- cupric chromate [Cmcm, #63]: PBEsol lattice constant a 5.462 Å, lattice constant b 8.095 Å, lattice constant c 6.241 Å, density 4.321 g/cm³, mean distance to the nearest neighbour 1.704 Å, mean distance from Cu to its 6 nearest neighbours 2.024 Å [measured: a = 5.439, b = 8.972, c = 5.89 Å (CrVO4 structure type, orthorhombic, 300 K, Cmcm setting, x-ray powder diffraction, on the paper's own axes)]
- yttrium orthoniobate(010) [P2/c, #13], 16.2 Å thick layer: HSEsol electron affinity 3.53 eV
- TiTaNbCo9 [Amm2], neutral Co vacancy (next to 8 Co, 1 Nb, 1 Ta and 2 Ti), 24-atom cell: HSE06 density of states within about 0.4 eV of the Fermi level 0.393 states/eV per atom
- ScSbO4 [I41md], neutral Sb vacancy, 24-atom cell: HSE06 theoretical gap between filled and empty levels 1.582 eV, net spin moment of the cell 5 μB, largest spin moment on one atom 0.756 μB